Calculated properties

Sr2Hf7O16 (R-3), -2.25% biaxial strain in the (0001) plane / DFT (PBE) / lattice constant a: 6.259 Å / lattice constant c: 27.24 Å / density: 9.058 g/cm³ / mean distance to the nearest neighbour: 2.106 Å / shortest distance from Hf to its first shell of neighbours: 2.041 Å / longest distance from Hf to its first shell of neighbours: 2.278 Å
InAuS3 (C2/c, No. 15), under biaxial strain of +2.4% in the (100) plane / DFT (PBE) / lattice constant a: 5.331 Å / lattice constant b: 12.41 Å / lattice constant c: 7.590 Å / density: 5.723 g/cm³ / mean distance to the nearest neighbour: 2.426 Å / shortest distance from In to its first shell of neighbours: 2.589 Å
AlGaNP (Pm) / DFT (PBE) / lattice constant a: 6.110 Å / lattice constant b: 3.514 Å / lattice constant c: 17.59 Å / density: 3.738 g/cm³ / mean distance to the nearest neighbour: 2.059 Å / β of the conventional cell: 90.02 °
ScMn2Si2 (Pbcm, No. 57) / DFT (PBE) / lattice constant a: 7.536 Å / lattice constant b: 7.213 Å / lattice constant c: 5.067 Å
theta-Al2O3 (C2/m), -3% biaxial strain in the (001) plane / DFT (PBEsol) / lattice constant a: 11.46 Å / lattice constant b: 2.833 Å / lattice constant c: 5.755 Å / density: 3.740 g/cm³ / mean distance to the nearest neighbour: 1.779 Å / shortest distance from O to its first shell of neighbours: 1.745 Å [experimental value: Al2O3 (C2/m): a = 11.854, b = 2.904, c = 5.622 Å (neutron powder diffraction, on the paper's own axes); unstrained Al2O3 (θ, C2/m): density 3600 kg/m³ (approximate value)]
Chevrel-phase Mo6InSe8 (R-3, No. 148) / DFT (PBEsol) / lattice constant a: 9.431 Å / lattice constant c: 11.92 Å / density: 7.173 g/cm³ / mean distance to the nearest neighbour: 2.548 Å / shortest distance from Se to its first shell of neighbours: 2.499 Å / longest distance from Se to its first shell of neighbours: 2.690 Å
InAl2GaO6 (R3, No. 146), under biaxial strain of +3% in the (0001) plane / DFT (PBE) / lattice constant a: 5.221 Å / lattice constant c: 13.25 Å / density: 5.327 g/cm³ / mean distance to the nearest neighbour: 1.960 Å / shortest distance from O to its first shell of neighbours: 1.922 Å / longest distance from O to its first shell of neighbours: 2.129 Å
ordered Ga0.5Al0.5Bi (P3m1, No. 156), -2.4% uniaxial deformation along [0001] / DFT (PBEsol) / lattice constant a: 4.497 Å / lattice constant c: 7.181 Å / density: 6.797 g/cm³ / mean distance to the nearest neighbour: 2.726 Å / shortest distance from Bi to its first shell of neighbours: 2.718 Å / longest distance from Bi to its first shell of neighbours: 2.737 Å
Hf2ZrSSe5 (P3m1), +0.5% biaxial strain in the (0001) plane / PBE+D3(BJ) / lattice constant a: 3.725 Å / lattice constant c: 18.00 Å / density: 6.721 g/cm³ / mean distance to the nearest neighbour: 2.648 Å / shortest distance from Se to its first shell of neighbours: 2.668 Å / longest distance from Se to its first shell of neighbours: 2.700 Å
Sb2O3 (Pccn, No. 56), under biaxial strain of +0.5% in the (010) plane / DFT (PBEsol) / lattice constant a: 4.954 Å / lattice constant b: 12.34 Å / lattice constant c: 5.435 Å / density: 5.826 g/cm³ / mean distance to the nearest neighbour: 2.022 Å / shortest distance from Sb to its first shell of neighbours: 2.012 Å [experimental value: Sb2O3 (beta, orthorhombic valentinite, Pccn): a = 4.912, b = 12.47, c = 5.415 Å (300 K, powder neutron diffraction, on the paper's own axes); unstrained Sb2O3 (valentinite, Pccn): density 5.67 g/cm³ (listed as specific gravity)]
Pr2TiAlO6 (R-3) / DFT (PBE) / lattice constant a: 5.484 Å / lattice constant c: 13.27 Å / density: 6.526 g/cm³ / mean distance to the nearest neighbour: 2.031 Å
SrTiO3 (Amm2, No. 38) / DFT (PBEsol) / lattice constant a: 3.893 Å / lattice constant b: 5.513 Å / lattice constant c: 5.517 Å / density: 5.145 g/cm³ / mean distance to the nearest neighbour: 2.073 Å / shortest distance from Sr to its first shell of neighbours: 2.700 Å [experimental value: SrTiO3 (Pm-3m): density 5.13 g/cm³ (synthetic)]
In2Al5As5Sb2 (R3m, No. 160), under biaxial strain of -2% in the (0001) plane / DFT (PBE) / lattice constant a: 4.162 Å / lattice constant c: 73.49 Å / density: 4.441 g/cm³ / mean distance to the nearest neighbour: 2.516 Å / shortest distance from Sb to its first shell of neighbours: 2.613 Å / longest distance from Sb to its first shell of neighbours: 2.837 Å
MoTaS4 (P-6m2, No. 187), at p = 1 GPa / PBE+D3(BJ) / lattice constant a: 3.217 Å / lattice constant c: 11.85 Å / density: 6.332 g/cm³ / mean distance to the nearest neighbour: 2.430 Å / mean distance from the Ta site to its 6 nearest neighbours: 2.448 Å
Sn4As3 (R-3m), +1.2% uniaxial strain along [1-100] / DFT (PBEsol) / lattice constant a: 4.118 Å / lattice constant c: 35.71 Å / density: 6.700 g/cm³ / mean distance to the nearest neighbour: 2.803 Å / shortest distance from Sn to its first shell of neighbours: 2.765 Å / longest distance from Sn to its first shell of neighbours: 3.006 Å [experimental value: unstrained Sn4As3 (laitakarite type, R-3m): a = 4.09, c = 36.06 Å]
GeSi3O8 (Cmmm), +1% biaxial strain in the (001) plane / DFT (PBEsol) / lattice constant a: 6.049 Å / lattice constant b: 6.093 Å / lattice constant c: 5.445 Å / density: 4.715 g/cm³ / mean distance to the nearest neighbour: 1.781 Å / shortest distance from Ge to its first shell of neighbours: 1.858 Å
ordered Si0.5Ge0.5 (Pmma, No. 51), under biaxial strain of -3% in the (100) plane / DFT (PBEsol) / lattice constant a: 3.993 Å / lattice constant b: 3.805 Å / lattice constant c: 5.365 Å / density: 4.103 g/cm³ / mean distance to the nearest neighbour: 2.351 Å / shortest distance from Ge to its first shell of neighbours: 2.353 Å
ordered Sn0.25Ge0.75 (R3m, No. 160) / DFT (PBE) / lattice constant a: 4.240 Å / lattice constant c: 20.82 Å / density: 5.174 g/cm³ / mean distance to the nearest neighbour: 2.548 Å / shortest distance from Ge to its first shell of neighbours: 2.493 Å / longest distance from Ge to its first shell of neighbours: 2.692 Å
Ge2SbPO (Cm), -1.5% biaxial strain in the (100) plane / DFT (PBEsol) / lattice constant a: 6.361 Å / lattice constant b: 10.92 Å / lattice constant c: 12.27 Å / density: 4.897 g/cm³ / mean distance to the nearest neighbour: 2.092 Å / shortest distance from P to its first shell of neighbours: 2.351 Å
GeSi2N4 (Imma, No. 74) / DFT (PBEsol) / lattice constant a: 5.584 Å / lattice constant b: 5.604 Å / lattice constant c: 7.915 Å / density: 4.956 g/cm³ / mean distance to the nearest neighbour: 1.827 Å / shortest distance from Ge to its first shell of neighbours: 1.958 Å
LiBiTi2O6 (R3, No. 146), under biaxial strain of +1% in the (0001) plane / r2SCAN meta-GGA / lattice constant a: 5.437 Å / lattice constant c: 13.62 Å / density: 5.823 g/cm³ / mean distance to the nearest neighbour: 1.932 Å / shortest distance from Bi to its first shell of neighbours: 2.307 Å / longest distance from Bi to its first shell of neighbours: 2.434 Å
EuIr2P2 (P3_221, No. 154) / PBE+U / lattice constant a: 6.747 Å / lattice constant c: 7.127 Å [experimental value: a = 6.671, c = 7.055 Å]
InAlPSb (Pmm2) / DFT (PBEsol) / lattice constant a: 5.238 Å / lattice constant b: 5.238 Å / lattice constant c: 3.154 Å / density: 5.652 g/cm³ / mean distance to the nearest neighbour: 2.697 Å / shortest distance from In to its first shell of neighbours: 2.672 Å
ordered Sn0.125Si0.875 (R3m, No. 160), under biaxial strain of -1% in the (0001) plane / DFT (PBE) / lattice constant a: 3.924 Å / lattice constant c: 39.21 Å / density: 3.003 g/cm³ / mean distance to the nearest neighbour: 2.385 Å / shortest distance from Si to its first shell of neighbours: 2.349 Å / longest distance from Si to its first shell of neighbours: 2.612 Å
Ga6AlSb7 (R3m, No. 160) / DFT (PBE) / lattice constant a: 4.399 Å / lattice constant c: 75.37 Å / density: 5.118 g/cm³ / mean distance to the nearest neighbour: 2.692 Å
ordered InAs0.5P0.5 (P3m1, No. 156) / r2SCAN meta-GGA / lattice constant a: 4.238 Å / lattice constant c: 6.966 Å / density: 5.143 g/cm³ / mean distance to the nearest neighbour: 2.583 Å / shortest distance from P to its first shell of neighbours: 2.566 Å / longest distance from P to its first shell of neighbours: 2.581 Å
NiPt3Si4 (Pm, No. 6) / DFT (PBE) / lattice constant a: 5.502 Å / lattice constant b: 3.572 Å / lattice constant c: 5.942 Å / density: 10.75 g/cm³ / mean distance to the nearest neighbour: 2.390 Å / β of the conventional cell: 90.20 °
Ga4PAs3 (Amm2), +3.6% uniaxial strain along [100] / DFT (PBE) / lattice constant a: 4.165 Å / lattice constant b: 8.038 Å / lattice constant c: 11.20 Å / density: 4.736 g/cm³ / mean distance to the nearest neighbour: 2.447 Å / shortest distance from P to its first shell of neighbours: 2.411 Å
ilmenite-type MgSiO3 / DFT (PBEsol) / lattice constant a: 4.746 Å / lattice constant c: 13.59 Å / density: 3.772 g/cm³ / mean distance to the nearest neighbour: 1.817 Å [experimental value: a = 4.722, c = 13.56 Å (ilmenite, hexagonal setting, powder X-ray diffraction), density 3.81 g/cm³ (ilmenite type, from unit cell)]
TiSe (Pnma, No. 62) / DFT (PBEsol) / lattice constant a: 6.400 Å / lattice constant b: 3.412 Å / lattice constant c: 6.178 Å / density: 6.244 g/cm³ / mean distance to the nearest neighbour: 2.513 Å [experimental value: a = 6.462, b = 3.494, c = 6.222 Å (diffraction, on the paper's own axes)]
MgCdZn2O4 (Pm, No. 6), under biaxial strain of +3% in the (100) plane / DFT (PBE) / lattice constant a: 4.504 Å / lattice constant b: 3.445 Å / lattice constant c: 6.949 Å / density: 5.106 g/cm³ / mean distance to the nearest neighbour: 2.034 Å / shortest distance from Zn to its first shell of neighbours: 2.004 Å
Nb2SSe3 (P-6m2) / PBE+D3(BJ) / lattice constant a: 3.398 Å / lattice constant c: 24.78 Å / density: 6.097 g/cm³ / mean distance to the nearest neighbour: 2.552 Å / shortest distance from Se to its first shell of neighbours: 2.590 Å / longest distance from Se to its first shell of neighbours: 2.607 Å